Computed values

At the r2SCAN level, Cs₂GeSe₃ (No. 12) shows a mean atomic volume of 38.8 Å^3/atom.
According to HSE06, Ti₄Pd₃SrO₁₂ (No. 204) has a mean atomic volume of 10.6 Å^3/atom.
According to r²SCAN+rVV10, Th₂As₂S (No. 62) has a mean atomic volume of 25.7 Å^3/atom.
At the r2SCAN level, Zr₅Ge₄ (No. 1) shows a mean atomic volume of 19.9 Å^3/atom.
According to r2SCAN, Ga₂Hg₃S₆ (No. 4) has a mean atomic volume of 23.9 Å^3/atom.
At the PBEsol level, Sn₃Mo₄Hf₄CaB₁₂ (No. 164) shows a mean atomic volume of 12.7 Å^3/atom.
According to r2SCAN, NaSrCaNF2 (P3m1) has a mean atomic volume of 15.6 Å^3/atom.
At the r2SCAN level, KBa₇Sr₇GdO₃₂ (No. 1) shows a mean atomic volume of 15.5 Å^3/atom.
According to LDA, OsNi₂Te₆ (No. 162) has a mean atomic volume of 22.2 Å^3/atom.
According to r²SCAN+D4, 2H-LaBr₂ has a mean atomic volume of 34.5 Å^3/atom. In experiments on it, the volume is 33.71 Å³/atom (diffraction).
According to r2SCAN, La₄AsN₃ (No. 59) has a mean atomic volume of 23.4 Å^3/atom.
At the r²SCANh level, PaSr₂N₃ (No. 12) shows a mean atomic volume of 17.2 Å^3/atom.